[r²SCAN+rVV10] InSnBSe5 (space group #143): volume = 24 Å³/atom
[r2SCAN] Ti7B3 (space group #11): volume = 13 Å³/atom
[r2SCAN] Sr2YPSe6 (space group #4): volume = 30 Å³/atom
[r2SCAN] CuGa2Si2 (space group #166): volume = 16 Å³/atom
[r2SCAN] RbHg2O2 (space group #2): volume = 23 Å³/atom
[r2SCAN] CsCuHfS3 (space group Pnma): volume = 25 Å³/atom
[r2SCAN] Ni2Pd9AlTe2 (space group P4/mmm): volume = 16 Å³/atom
[optB86b-vdW] HgIn2Te4 (space group #166): volume = 36 Å³/atom; vs measured: HgIn2Te4 (I-4): volume 33.81 Å³/atom (diffraction)